Computed values

Within PBE, trigonal CsSrLuCl6 (P-31c) is found to have a formation energy of -2.4 eV/atom. Na6(C2)(CN2)2 (C2/m) was studied in r2SCAN, where its density equals 2.12 g/cm³, its energy above competing phases equals 58 meV/atom and its cohesive energy equals 4.36 eV/atom. Within r2SCAN, fluorite-type LuH2 (Fm-3m) is found to have a shear modulus of 67.4 GPa and a Young's modulus of 164 GPa. cubic Cs2Sn2O3 (I2_13) was studied in PBE, where its calculated least direct gap equals 1.51 eV. Within r2SCAN+rVV10, orthorhombic CsCuHgSe2 (Cccm) is found to have a volume of 27 Å³/atom. LiCuB2Se4 (I-4) was studied in r2SCANh, where its formation energy equals -0.5 eV/atom. Cs2CoVCl6 (P-3m1) was studied in r2SCAN, where its net magnetic moment equals 0.0 μB/atom. monoclinic Zr2I3Br (P2_1/m) was studied in HSE06, where its calculated band gap equals 0.6 eV. Within r2SCAN0, rhombohedral ScInF6 (R-3) is found to have a volume of 16 Å³/atom. K2LiLaBi2 (P-4m2) was studied in r2SCAN, where its volume equals 39 Å³/atom. monoclinic K2Be3SiAs4 (Cm) was studied in r2SCAN+rVV10, where its bulk modulus equals 42 GPa, its shear modulus equals 24 GPa and its Young's modulus equals 61 GPa. hexagonal Zr2InN (P6_3/mmc) was studied in r2SCAN, where its density equals 7.40 g/cm³, its energy above competing phases equals -18 meV/atom, its cohesive energy equals 5.87 eV/atom and its states at Fermi level equals 0.40 per eV per atom. When it is measured, the density is 7.53 g/cm³ (theoretical density from lattice parameters). hexagonal Ba3FeN3 (P6_3/m) was studied in r2SCAN+rVV10, where its density equals 5.50 g/cm³, its energy above competing phases equals -59 meV/atom and its cohesive energy equals 4.51 eV/atom. orthorhombic Be2SiO4 (Pnnm) was studied in r2SCAN, where its shear modulus equals 172 GPa and its Young's modulus equals 419 GPa. In the lab, Be2SiO4 (phenacite, R-3) shows a shear modulus of 98.9 GPa (single crystal, 298 K, isotropic average). Within an optimally tuned hybrid (PBE-based), MgZnTe2 (I-42d) is found to have a tuned share of exact exchange at short range of 39.8 % and a spread of the Wannier function that it's tuned on of 3.06 Å². Within rev-vdW-DF2, MgTe2 (P-421m) is found to have a calculated band gap of 0.9 eV. Within r2SCAN, orthorhombic BaSrAgRuO5 (Pmmm) is found to have a formation energy of -1.9 eV/atom. Within r2SCAN, monoclinic EuSi(PO4)2 (C2/m) is found to have a formation energy of -2.8 eV/atom. Sr3VN3 (Cmcm) was studied in HSE06, where its calculated least direct gap equals 2.25 eV. Within HSEsol, orthorhombic RbTlCl2 (Pmma) is found to have a formation energy of -1.5 eV/atom. Within r2SCAN, cubic VCo (Pm-3m) is found to have a largest atomic moment of 1.56 μB, a magnetisation of 0.95 T, a size of the spin polarisation at Fermi level of 63 % and a lead of parallel spins over the best other order of 78 meV per magnetic atom. Within r2SCAN, hcp Pb (P6_3/mmc) is found to have a volume of 31 Å³/atom. Experimentally, it has a volume of 29.31 Å³/atom (diffraction). hexagonal Li3PS4 (P6_3mc) was studied in HSE06, where its calculated least direct gap equals 3.34 eV. Within r2SCAN+U, K5Co2F12 (C2/m) is found to have a formation energy of -2.6 eV/atom.